Measurements on GaVMn2 (Fm-3m) find a = 6.095 Å (diffraction). HSE06+D3 gives full-Heusler GaVMn<sub>2</sub> an a of 6.109 Å.
In the lab, SnTe (Fm-3m) shows a volume of 31.55 Å³/atom (diffraction). B3LYP gives rock-salt SnTe a V/N of 34.8 Å³/atom.
G0W0@PBE predicts that CsSbSe<sub>2</sub> [P2<sub>1</sub>/c] (using the r2SCAN-rVV10 relaxed structure) has a calculated E<sub>g</sub> of 2.18 eV.
r2SCANh gives Mn<sub>2</sub>CaO<sub>4</sub> [Pbcm] a Debye temperature of 624 K.
RPBE predicts that hawleyite (CdS) has an elastic constant C<sub>33</sub> of 60.4 GPa, an elastic constant C<sub>44</sub> of 25.3 GPa and an elastic constant C<sub>66</sub> of 25.3 GPa.
In the lab, Be2B (Fm-3m) shows a formation enthalpy of -16.7 kcal/mol (298 K). DFT (PBE) gives antifluorite Be<sub>2</sub>B a heat of formation of 0.04 eV atom⁻¹.
BEEF-vdW predicts that wurtzite-derived ZnSiN<sub>2</sub> has a calculated E<sub>g</sub> of 3.27 eV.
Measurements on Al3Sc (Pm-3m) find a = 4.1 Å (Cu3Au type). SCAN gives L12 Al<sub>3</sub>Sc an a of 4.080 Å.
When InAgTe2 (I-42d) is measured, a = 6.43, c = 12.59 Å (chalcopyrite). HSE06+D3 predicts that InAgTe<sub>2</sub> [I-42d] has an a of 6.411 Å and a unit cell dimension c of 12.586 Å.
DFT-LDA gives Co<sub>2</sub>SiO<sub>4</sub> [Pnma] an elastic constant C<sub>33</sub> of 292 GPa, an elastic constant C<sub>44</sub> of 66.4 GPa and an elastic constant C<sub>66</sub> of 46.6 GPa.
Measurements on InSb (F-43m) find a = 6.479 Å (298 K). PBE0 predicts that zinc-blende InSb has an a of 6.538 Å.
Experimentally, Ga2Se3 (Cc) has a band gap of 1.98 eV (β, 300 K, electrical). HSE06 with spin-orbit coupling gives β-Ga<sub>2</sub>Se<sub>3</sub> [Cc] (at the r²SCAN equilibrium geometry) a calculated minimum direct band gap of 2.05 eV.